DFT results

TaKS3 (Cmc2_1, No. 36)
functional: HSEsol
atomic volume: 27 Å³ per atom

CuZn2GaSe4 (Pmn21)
functional: r²SCANh
calculated band gap Eg: 1.8 eV

rhombohedral cuprous ferrite
functional: PBE
atomic volume: 12 Å³ per atom
lab value: volume 11.41 Å³/atom (diffraction)

Ta2Sn3Hf2O12 (R3m, No. 160)
functional: HSE06
calculated band gap Eg: 3.3 eV

Cs3BAs2 (C2/c, No. 15)
functional: r2SCAN
calculated band gap Eg: 2.0 eV
lab value: Cs3BAs2 (monoclinic): band gap 1.8 eV (single crystal)

lithium nickel oxide (I4_1/amd, No. 141)
functional: r²SCAN+U
crystal density: 4.88 g/cm^3
energy above the lowest-energy combination of other phases: 22 meV per atom
electronic DOS g(EF): 0.05 per eV per atom
lab value: LiNiO2 (R-3m): density 4.78 g/cm³

EuTeS3 (R3c)
functional: PBEsol with Hubbard-I f levels
calculated energy gap within Hubbard-I (either gapless or with a 4f level as a gap edge): 1.5 eV

Fe4Sr3O12 (R3m, No. 160)
functional: r2SCAN
site magnetic moment (max.): 3.62 Bohr magnetons
spontaneous magnetization: 0.00 T
magnetic energy difference ΔE = E_other − EFM (lowest-energy other order): -39 meV per magnetic atom

2H-gallium arsenide
functional: G0W0@r²SCAN
smallest vertical quasi-particle gap at the G₀W₀ level with an r²SCAN reference: 1.46 eV
energy of the minimum direct gap above Eg in r²SCAN-based G₀W₀: 0.00 eV
lab value: GaAs (sphalerite, F-43m): band gap 1.43 eV (at Γ)

alpha-Fe2O3 (R-3c), start: r²SCAN
functional: DFT (r²SCAN)
starting DFT (r2SCAN) gap for G0W0: 1.55 eV

CeLa2As3 (P-3m1, No. 164)
functional: HSE06
formation energy per atom: -1.8 eV atom⁻¹

FeNiNa2O4 (P-1, No. 2)
functional: r2SCAN
remark: the magnetic order is undecided
site magnetic moment (max.): 3.87 Bohr magnetons
spontaneous magnetization: 0.14 T
magnetic energy difference ΔE = E_other − EFM (lowest-energy other order): -57 meV per magnetic atom

FeZn2O3 (Cmc2_1, No. 36)
functional: r²SCAN+U
atomic volume: 12 Å³ per atom

Sn6Rh7Tm4 (Im-3m, No. 229)
functional: PBE
formation energy per atom: -0.8 eV atom⁻¹

L10 NiCo (P4/mmm, No. 123)
functional: r2SCAN
site magnetic moment (max.): 2.00 Bohr magnetons
spontaneous magnetization: 1.41 T
magnitude of the spin polarisation of the Fermi-level density of states: 57 %
magnetic energy difference ΔE = E_other − EFM (lowest-energy other order): 121 meV per magnetic atom
lab value: Co0.5Ni0.5 (alloy, fcc, Fm-3m): saturation moment per atom 1.173 μB (298 K); NiCo (alloy, Fm-3m): ordered moment 1.8 μB (for Co, neutron diffuse scattering)

CoSO4F (C2/c, No. 15)
functional: r²SCAN+U
formation energy per atom: -1.5 eV atom⁻¹

RhLa3Te4 (R3m, No. 160)
functional: PBE
crystal density: 5.89 g/cm^3
energy above the lowest-energy combination of other phases: 75 meV per atom
atomization energy per atom: 4.86 eV atom⁻¹

Zn4Pt5Rh5Mn6 (P4/m, No. 83)
functional: PBE
calculated band gap Eg: 0.0 eV

TiMgAc2O6 (C2/m, No. 12)
functional: r2SCAN
crystal density: 8.14 g/cm^3
energy above the lowest-energy combination of other phases: -59 meV per atom
atomization energy per atom: 6.61 eV atom⁻¹

NiSeS (P2_13, No. 198)
functional: r²SCAN+rVV10
site magnetic moment (max.): 1.25 Bohr magnetons
spontaneous magnetization: 0.00 T
magnetic energy difference ΔE = E_other − EFM (lowest-energy other order): -111.1 meV per magnetic atom

SrKAs (P4/nmm, No. 129)
functional: DD-r²SCANH with spin-orbit coupling
lowest direct band-to-band transition energy minus band gap in DD-r2SCANH: 0.11 eV

K2BaI4 (I-42d)
functional: r2SCAN
atomic volume: 43 Å³ per atom

Pd3Sb (Cmcm, No. 63)
functional: r2SCAN
crystal density: 11.19 g/cm^3
energy above the lowest-energy combination of other phases: 24 meV per atom
atomization energy per atom: 4.11 eV atom⁻¹
electronic DOS g(EF): 0.52 per eV per atom

thallium oxyfluoride (Fddd, No. 70)
functional: r2SCAN
crystal density: 9.81 g/cm^3
atomization energy per atom: 3.29 eV atom⁻¹
lab value: TlOF (cubic, I213): density 9.9 g/cm³

TlLuMg3S5 (P21/m)
functional: r²SCAN+rVV10
net spin moment: 0.0 μB/atom

Sr2Sb2O2S3 (C2)
functional: DD-r²SCANH with spin-orbit coupling
calculated band gap Eg: 2.4 eV
lab value: Sr2Sb2O2S3 (P21/c): band gap 2.44 eV (powder, diffuse reflectance)

MnBe2O3 (Aea2, No. 41)
functional: r²SCAN+U
crystal density: 3.85 g/cm^3
energy above the lowest-energy combination of other phases: 92 meV per atom

Pd2Mg2Sr (I4/mmm, No. 139)
functional: r2SCAN
formation energy per atom: -0.5 eV atom⁻¹

GaNi2Li4Ge2 (P3m1, No. 156)
functional: r2SCAN
atomic volume: 13 Å³ per atom

Bi11Cd6Mg9Pm (P1, No. 1)
functional: r2SCAN
crystal density: 6.47 g/cm^3
energy above the lowest-energy combination of other phases: 49 meV per atom

scandium bromide (R-3, No. 148)
functional: r²SCAN+rVV10
formation energy per atom: -2.0 eV atom⁻¹
lab value: formation enthalpy -743.1 kJ/mol (298 K)

Al8Fe4Nb (I4/mmm, No. 139), transition: Curie
functional: PBE linear response, mean field
mean-field Curie temperature from linear-response theory: 674 K